Formula & Space group & Case & Functional & Volume [Å³ per atom] & measured \\
\hline
hexagonal AlSbO₄ & P6₃mc & - & GGA-PBEsol & 24 & - \\
orthorhombic Ga₂B₂N₃Sb & Pmm2 & external pressure of 2 GPa & rev-vdW-DF2 & 14 & - \\
δ-WN & - & - & GGA-PBEsol & 10 & volume 10.23 Å³/atom (diffraction) \\
cubic Sr₂TiFeO₆ & Fm3̄m & [110] axis strained uniaxially by +1.5% & r²SCAN & 11 & - \\
tetragonal SbTe₄ & P4/mcc & +0.8% equibiaxial strain in (001) & PET-OMat-S (machine-learned potential) & 35 & - \\
monoclinic TaVNb₂O₁₀ & Cm & external pressure of 10 GPa & GGA-PBEsol & 11 & - \\
cubic AgAl₅Se₈ & F4̄3m & - & MS2 & 22 & - \\
tetragonal InSr₂VO₆ & P4/mmm & - & PET-MAD-S 1.6 (machine-learned potential) & 13 & - \\
orthorhombic tridymite (SiO2) & C2221 & -0.8% biaxial strain in the (100) plane & GGA-PBEsol & 15 & unstrained SiO2 (C2221): volume 15.08 Å³/atom (diffraction) \\
monoclinic SnSi₃O₈ & C2/m & [010] axis strained uniaxially by -3% & GGA-PBEsol & 9 & - \\
4H-ZnS & - & +1.6% equibiaxial strain in (101̄0) & PET-OMat-S+D3(BJ) (machine-learned potential) & 20 & unstrained ZnS (4-layer polytype, P63mc): volume 19.81 Å³/atom (diffraction) \\
Gd2TiN3 & Immm & -1% biaxial strain in the (100) plane & GGA-PBEsol & 13 & - \\